Simulation summary

L12 Fe3Ge by GGA-PBE -> avg. Fermi velocity vF 2.879 10⁵ m/s, largest on-site spin moment 2.318 μ_B [expt.: ordered moment = 2.2 μB (for Fe, magnetization and Mossbauer spectroscopy)]
PtCu in P4/mmm, #123, P = 6 GPa by GGA-PBE -> avg. Fermi velocity vF 4.196 10⁵ m/s
TiS2 in P-3m1, #164, +1.5% (0001) biaxial strain by LDA -> avg. Fermi velocity vF 3.372 10⁵ m/s, ΔE vs. the undeformed cell 4.238 meV/atom, average in-plane stress (tensile positive) 2.613 GPa
ordered Hf0.5Zr0.5N in P-6m2, #187 by GGA-PBEsol (remark: doubtful) -> avg. Fermi velocity vF 4.806 10⁵ m/s
cubic ReO3 by GGA-PBE -> avg. Fermi velocity vF 8.486 10⁵ m/s
CoNiSnSi in P4mm, -1.5% biaxial strain in the (001) plane, other dimensions held by AM05 -> avg. Fermi velocity vF 3.413 10⁵ m/s, ΔE vs. the undeformed cell 7.140 meV/atom, average in-plane stress (tensile positive) -5.590 GPa
MnS in P63/mmc, #194, P = 10 GPa by LDA -> avg. Fermi velocity vF 2.812 10⁵ m/s, largest on-site spin moment 3.128 μ_B [expt.: MnS (α, Fm-3m) at ambient pressure: ordered moment = 5 μB (for Mn, 4.2 K)]
L12 Ni3Si, constrained to the Ni3Ge lattice by LDA -> avg. Fermi velocity vF 1.668 10⁵ m/s, largest on-site spin moment 0.000 μ_B
HfTaN2 in P4/mmm, #123 by LDA -> avg. Fermi velocity vF 10.35 10⁵ m/s
NbN in Fm-3m by optB88-vdW -> avg. Fermi velocity vF 8.405 10⁵ m/s
ZnAg3 in Pm-3m, #221 by GGA-PBEsol -> avg. Fermi velocity vF 11.79 10⁵ m/s, VRH shear modulus G 33.86 GPa, E_VRH 92.60 GPa, stiffness matrix element C11 139.2 GPa, stiffness matrix element C12 104.9 GPa, stiffness matrix element C44 53.18 GPa
Ag3Sb in Pmm2, #25, +1% (100) biaxial strain by GGA-PBE (remark: doubtful) -> avg. Fermi velocity vF 8.394 10⁵ m/s, ΔE vs. the undeformed cell 1.337 meV/atom
FeRuTi2 in P4/mmm, #123 by RPBE -> avg. Fermi velocity vF 3.696 10⁵ m/s
CdAgHf2 in P4mm, #99, +3% (001) biaxial strain by GGA-PBE -> avg. Fermi velocity vF 5.241 10⁵ m/s, ΔE vs. the undeformed cell 9.021 meV/atom, average in-plane stress (tensile positive) 2.576 GPa
Heusler AlFe2Mn in Fm-3m, #225, uniaxial [110] strain of +0.8% by GGA-PBEsol (remark: not the ground state) -> avg. Fermi velocity vF 1.192 10⁵ m/s, largest on-site spin moment 2.205 μ_B, ΔE vs. the undeformed cell 0.779 meV/atom, uniaxial stress σ (positive in tension) 2.880 GPa
TaSbBr in P3m1, #156 by r²SCAN -> avg. Fermi velocity vF 5.332 10⁵ m/s
ZrSeTe in R3m, #160 by GGA-PBEsol -> avg. Fermi velocity vF 2.403 10⁵ m/s
In2NSb in R3m, #160 by LDA (remark: doubtful) -> avg. Fermi velocity vF 5.171 10⁵ m/s
NaGe in Fd-3m by MS2 -> avg. Fermi velocity vF 6.368 10⁵ m/s
ZrY2Ba in P-6m2, #187 by GGA-PBE (remark: doubtful) -> avg. Fermi velocity vF 2.400 10⁵ m/s
NiMo2 in Fm-3m, #225 by GGA-PBEsol (remark: doubtful) -> avg. Fermi velocity vF 3.530 10⁵ m/s
Sn3Ag in Pm-3m, #221 by GGA-PBE -> avg. Fermi velocity vF 8.254 10⁵ m/s
CoNiO2 in R-3m, #166, constrained to the PtCoO2 lattice by GGA-PBE -> avg. Fermi velocity vF 1.686 10⁵ m/s, largest on-site spin moment 0.502 μ_B
Y2RhZn in P4/mmm, -3% biaxial strain in the (001) plane by WC (remark: doubtful) -> avg. Fermi velocity vF 3.503 10⁵ m/s, ΔE vs. the undeformed cell 14.53 meV/atom